{"compound": "LuYSi₂O₇", "space_group": "C2", "method": "DFT (PBE)", "a-axis lattice constant [Å]": 6.844, "lattice parameter b [Å]": 8.955, "c-axis lattice parameter [Å]": 4.767, "ρ [g cm⁻³]": 5.023, "avg. NN distance rNN [Å]": 1.750, "lattice angle β of the conventional cell [deg]": 102.1}
{"compound": "ZrSiS", "space_group": "P4/nmm", "system": "-2.4% biaxial strain in the (001) plane", "experiment": "unstrained ZrSiS (tetragonal PbFCl type, P4/nmm): a = 3.545, c = 8.058 Å (single crystal, 293 K, single-crystal X-ray diffraction); unstrained ZrSiS (tetragonal, P4/nmm): density = 4.91 g/cm³ (directly measured density)", "method": "DFT (PBEsol)", "a-axis lattice constant [Å]": 3.438, "c-axis lattice parameter [Å]": 8.147, "ρ [g cm⁻³]": 5.220, "avg. NN distance rNN [Å]": 2.544, "minimum first-shell coordination distance d_min of Si [Å]": 2.431, "first-shell Si bond distance (max.) [Å]": 2.785}
{"compound": "Ni₃C", "space_group": "Pnma", "system": "+3.6% [001] uniaxial strain", "experiment": "unstrained Ni3C (R-3c): density = 7.88 g/cm³ (X-ray)", "method": "r2SCAN meta-GGA", "a-axis lattice constant [Å]": 4.840, "lattice parameter b [Å]": 6.631, "c-axis lattice parameter [Å]": 4.591, "ρ [g cm⁻³]": 8.478, "avg. NN distance rNN [Å]": 1.927, "minimum first-shell coordination distance d_min of Ni [Å]": 1.912}
{"compound": "Ruddlesden-Popper Fe₂Sr₃O₆", "method": "PBE+U", "a-axis lattice constant [Å]": 3.938, "c-axis lattice parameter [Å]": 20.22}
{"compound": "VMoTe₄", "system": "two-dimensional (2D) nanosheet", "method": "DFT (PBE)", "remark": "doubtful", "a-axis lattice constant [Å]": 3.557, "lattice parameter b [Å]": 6.176, "avg. NN distance rNN [Å]": 2.706, "out-of-plane distance between the outermost atoms [Å]": 3.682}
{"compound": "TiZrLaKO₆", "space_group": "P2/m", "system": "external pressure of 6 GPa", "method": "DFT (PBE)", "a-axis lattice constant [Å]": 5.541, "lattice parameter b [Å]": 4.033, "c-axis lattice parameter [Å]": 5.732, "ρ [g cm⁻³]": 5.355, "avg. NN distance rNN [Å]": 2.108, "minimum first-shell coordination distance d_min of Zr [Å]": 2.017}
{"compound": "ZnMgSeTe", "space_group": "Pmm2", "system": "biaxial ε∥ = +0.5%, (001) plane", "method": "DFT (PBEsol)", "a-axis lattice constant [Å]": 4.231, "lattice parameter b [Å]": 4.298, "c-axis lattice parameter [Å]": 6.012, "ρ [g cm⁻³]": 4.500, "avg. NN distance rNN [Å]": 2.549, "minimum first-shell coordination distance d_min of Se [Å]": 2.502}
{"compound": "Ga₂Co₃Mn₃", "space_group": "R3̄m", "method": "DFT (PBE)", "remark": "doubtful", "a-axis lattice constant [Å]": 4.088, "c-axis lattice parameter [Å]": 20.37, "ρ [g cm⁻³]": 8.130, "avg. NN distance rNN [Å]": 2.490}
{"compound": "Zn₅CdMg₂O₈", "space_group": "Cm", "system": "biaxial ε∥ = +1%, (001) plane", "method": "r2SCAN meta-GGA", "a-axis lattice constant [Å]": 22.05, "lattice parameter b [Å]": 3.319, "c-axis lattice parameter [Å]": 5.655, "ρ [g cm⁻³]": 5.126, "avg. NN distance rNN [Å]": 1.987, "minimum first-shell coordination distance d_min of O [Å]": 1.940}
{"compound": "NbInBa₂O₆", "space_group": "P4/mmm", "system": "biaxial ε∥ = +1%, (001) plane", "method": "DFT (PBEsol)", "a-axis lattice constant [Å]": 4.162, "c-axis lattice parameter [Å]": 8.328, "ρ [g cm⁻³]": 6.657, "avg. NN distance rNN [Å]": 2.183, "minimum first-shell coordination distance d_min of Ba [Å]": 2.838, "first-shell Ba bond distance (max.) [Å]": 3.054}
{"compound": "W₃V", "space_group": "Cmmm", "system": "biaxial ε∥ = -0.5%, (001) plane", "method": "DFT (PBEsol)", "a-axis lattice constant [Å]": 3.096, "lattice parameter b [Å]": 4.413, "c-axis lattice parameter [Å]": 8.761, "ρ [g cm⁻³]": 16.72, "avg. NN distance rNN [Å]": 2.648, "minimum first-shell coordination distance d_min of W [Å]": 2.632}
{"compound": "TiHf₃O₈", "space_group": "P4̄m2", "system": "external pressure of 4 GPa", "method": "DFT (PBE)", "a-axis lattice constant [Å]": 3.539, "c-axis lattice parameter [Å]": 10.35, "ρ [g cm⁻³]": 9.116, "avg. NN distance rNN [Å]": 2.029, "minimum first-shell coordination distance d_min of Hf [Å]": 2.036, "first-shell Hf bond distance (max.) [Å]": 2.047}
{"compound": "MnCoLiF₆", "space_group": "P321", "method": "PBE+U", "a-axis lattice constant [Å]": 8.747, "c-axis lattice parameter [Å]": 4.604}
{"compound": "In7GaAs6Sb2", "space_group": "Pm", "system": "-0.8% biaxial strain in the (100) plane", "method": "DFT (PBEsol)", "a-axis lattice constant [Å]": 10.67, "lattice parameter b [Å]": 4.310, "c-axis lattice parameter [Å]": 10.57, "ρ [g cm⁻³]": 5.659, "avg. NN distance rNN [Å]": 2.611, "minimum first-shell coordination distance d_min of As [Å]": 2.468}
{"compound": "ZnCdC₄N₄S₄", "space_group": "I4̄", "system": "-1.2% [001] uniaxial strain", "experiment": "unstrained ZnCdC4N4S4 (I-4): a = 11.135, c = 4.376 Å (X-ray diffraction)", "method": "DFT (PBEsol)", "a-axis lattice constant [Å]": 11.05, "c-axis lattice parameter [Å]": 4.625, "ρ [g cm⁻³]": 2.409, "avg. NN distance rNN [Å]": 1.459, "minimum first-shell coordination distance d_min of C [Å]": 1.175, "first-shell C bond distance (max.) [Å]": 1.175}
{"compound": "PtVTe₄", "space_group": "P2/m", "system": "external pressure of 6 GPa", "method": "DFT (PBEsol)", "a-axis lattice constant [Å]": 5.429, "lattice parameter b [Å]": 3.731, "c-axis lattice parameter [Å]": 6.713, "ρ [g cm⁻³]": 9.239, "avg. NN distance rNN [Å]": 2.644, "minimum first-shell coordination distance d_min of Pt [Å]": 2.637}